| compound | symmetry | case | observed | functional | remark | result |
|---|---|---|---|---|---|---|
| Mg2NBr | R-3m, no. 166 | - | - | PET-OMat-S+D3(BJ) (machine-learned potential) | without LO-TO splitting | highest zone-center phonon 441 cm⁻¹ |
| RbMgH2F | P4/mmm | +1.5% uniaxial strain along [110] | - | PBEsol+D4 | without LO-TO splitting | highest zone-center phonon 1085 cm⁻¹ |
| CdCu2SiTe3S | Cm, no. 8 | - | - | MACE-MPA-0+D3(BJ) (machine-learned potential) | - | transverse speed of sound in a polycrystal 1.775 km/s; elastic Debye temperature 202.5 K |
| InGa2AlSb4 | Amm2 | - | - | r2SCAN | - | volume 30.5 Å³ per atom |
| SnMoS2Se2 | P-6m2 | - | - | r2SCAN+rVV10 | - | volume 21.5 Å³ per atom |
| GaPdLaSi | R3m, no. 160 | - | - | PBEsol | - | elastic constant C13 62.84 GPa; elastic constant C33 122.9 GPa; elastic constant C44 60.08 GPa; Drude plasma energy (mean over directions) 4.117 eV; Drude plasma energy (in the basal plane) 4.482 eV; Drude plasma energy (along c) 3.269 eV |
| Ti2Se | P63/mmc, no. 194 | (0001) in-plane biaxial strain of -3.6% | unstrained Ti2Se (Pnnm): volume = 16.46 Å³/atom (diffraction) | r2SCAN | - | volume 16.6 Å³ per atom |
| SnTi2Sr3O9 | P-3m1, no. 164 | - | - | HSE06 | - | computed band gap 4.15 eV |
| ordered Cd0.5Zn0.5S0.25Te0.75 | Pmm2, no. 25 | - | - | r2SCAN | - | formation energy -0.60 eV per atom |
| MoKCs2Br3F3 | Fmm2, no. 42 | - | - | r2SCAN | doubtful: the cell and its end members may not have kept one structure | energy of mixing from Cs2KMoBr6 and Cs2KMoF6 in the Fm-3m structure 59.34 meV/atom |
| AlTa3C | Cmcm, no. 63 | - | - | vdW-DF | doubtful: it includes the strain energy of another functional's geometry | formation energy -0.47 eV per atom |
| ScBiS3 | P21/m, no. 11 | - | - | r2SCAN | - | electron effective mass 1.01 electron masses |
| MgCaSrPSb | Cmc21, no. 36 | - | - | r2SCAN | - | density 3.529 g/cm³; mean distance to the nearest neighbour 2.804 Å; lattice constant a 4.424 Å; lattice constant b 16.86 Å; lattice constant c 7.691 Å; mean distance from the P site to its 6 nearest neighbours 2.888 Å |
| HfZnN2 | I41/amd, no. 141 | - | - | r2SCAN | - | volume 11.3 Å³ per atom |
| AlNbTi | P63/mmc, no. 194 | under +1.2% shear between [11-20] and [1-100] | - | HSE06 | - | density of states within about 0.2 eV of the Fermi level 0.287 states/eV per atom; energy relative to the unstrained cell 0.691 meV/atom; shear stress 1.133 GPa |
| In3Hf2Mg | P4/mmm, no. 123 | - | - | optB86b-vdW | - | density of states within about 0.4 eV of the Fermi level 0.548 states/eV per atom |
| Ga2CuAuSe4 | I-4, no. 82 | - | - | CAM-B3LYP | - | computed band gap 3.35 eV |
| Sn5Ge4Pb3 | P3m1, no. 156 | - | - | HSE06 | - | density of states within about 0.4 eV of the Fermi level 0.084 states/eV per atom |
| ordered In2S2.5Te0.5 | C2/m, no. 12 | - | - | PET-OMAD-S (machine-learned potential) | - | lowest optical phonon at the zone centre (negative if imaginary) -53.95 cm⁻¹ |
| RuCaO4 | I41/a, no. 88 | (001) in-plane biaxial strain of -1% | - | vdW-DF-cx | - | magnetic moment 0.00 μB per atom |
| ordered BaAs1.25P1.75 | P1, no. 1 | - | - | rev-vdW-DF2 | - | volume 27.3 Å³ per atom |
| CuLiAu6Sc4 | I4mm, no. 107 | - | - | r2SCAN | without LO-TO splitting | highest zone-center phonon 428 cm⁻¹ |
| ZnNiPtHf | F-43m, no. 216 | - | - | MS-B86bl | - | volume 14.9 Å³ per atom |
| Pt2B | P63/mmc | +1.5% biaxial strain in the (0001) plane | - | HISS+SOC | - | volume 12.7 Å³ per atom |